## TiO2(B) [C2/m]
HSE06 results
computed VBM–CBM gap: 4.35 eV
experimental value: band gap 3.0 eV (TiO2 (B), n-type)

## BSe [R3m, No. 160], using the BS cell parameters
r2SCAN+rVV10 results
remark: doubtful: two programs disagree under rev-vdW-DF2
computed VBM–CBM gap: 1.63 eV

## SrO₃ [Aea2, No. 41], [100]–[010] shear strain: +4.5%
M11 results
computed VBM–CBM gap: 10.19 eV

## SrZn2AgGa [I4mm], on the lattice of SrZn2InGa
optB88-vdW results
computed VBM–CBM gap: 0.00 eV

## Cd2Al [Cmmm]
r2SCAN+rVV10 results
computed VBM–CBM gap: 0.00 eV

## TiWCoCu [Pmmm, No. 47], +2% strain along the [001] axis, no transverse cell relaxation
HISS results
computed VBM–CBM gap: 0.00 eV

## Cs₂CdSnI₆ [Fm3̄m, No. 225]
BEEF-vdW results
computed VBM–CBM gap: 0.74 eV

## InCdGaF₆ [P312, No. 149], (0001)-plane biaxial strain: +1.2%
LDA results
computed VBM–CBM gap: 2.41 eV

## hexagonal MgB₂, [11̄00]–[112̄0] shear strain: +1.5%
HSE06 results
computed VBM–CBM gap: 0.00 eV
experimental value: unstrained MgB2 (P6/mmm): band gap 0 eV (a metal, no gap)

## ordered BeSiP₁.₅Sb₀.₅ [C2, No. 5]
HSE06 results
computed VBM–CBM gap: 1.37 eV

## ScAlN2 [P-4m2], at 3 GPa
B3LYP results
computed VBM–CBM gap: 3.90 eV

## MgSc₂CAs [P4/mmm, No. 123]
PBEsol results
computed VBM–CBM gap: 0.00 eV